First-principles data

## zinc selenide (space group R3m, no. 160)
HSE results
calculated E_g (direct): 2.363 eV
harmonic mean of the directional hole effective masses: 0.310 mₑ
shear modulus (VRH average): 28.76 GPa
Young's modulus (Voigt–Reuss–Hill average): 74.73 GPa
c11: 103.3 GPa
c12: 46.07 GPa
experiment: ZnSe (F-43m): band gap = 2.6 eV (300 K), shear modulus = 29.1 GPa, Young's modulus = 66 GPa (single crystal); ZnSe (phase not stated): hole mass = 0.6 m_e (300 K, zincblende and wurtzite not distinguished)